Simulation summary

| Crystal | Symmetry | Case | Functional | Remark | Result | experiment |
|---|---|---|---|---|---|---|
| CaBi2O6 | P-31m, no. 162 | +1% biaxial (10-10) strain at constant perpendicular cell length | HSE06 | - | calculated Eg (direct) 2.943 eV; hole effective mass (harmonic mean over directions) 3.956 m_0; ΔE vs. the undeformed cell 1.393 meV/atom; average in-plane stress (tensile positive) 1.879 GPa | - |
| okayamalite (Ca2B2SiO7) | - | under uniaxial strain of +1% in the [100] direction | r2SCAN | - | calculated Eg (direct) 6.661 eV | - |
| wurtzite boron phosphide | P6_3mc, no. 186 | strained +6.75% in shear between [1-100] and [11-20] | LDA | doubtful: the gap is so narrow that the bands may be crossed or inverted | calculated Eg (direct) 1.810 eV | BP (F-43m): smallest direct gap = 4.25 eV (film, photo- and electroreflectance) |
| ordered In0.75Ga0.25S | P3m1, no. 156 | same cell size and shape as In3GaSe4 | PBEsol+D3(BJ) | - | calculated Eg (direct) 0.452 eV | - |
| ZnAlInS2Te2 | C2, no. 5 | - | B3LYP | - | calculated Eg (direct) 2.137 eV | - |
| Rb2LaBiTe4 | P2/m, no. 10 | pressure: 1 GPa | RS-DDH | - | calculated Eg (direct) 2.294 eV | - |
| Sr4Hf3O10 | I4/mmm | at 5 GPa | B3LYP | - | calculated Eg (direct) 5.892 eV | - |
| ordered Ge0.2Si0.8C | P3m1, no. 156 | same cell size and shape as SnSi4C5 | HSE06 | - | calculated Eg (direct) 3.978 eV | - |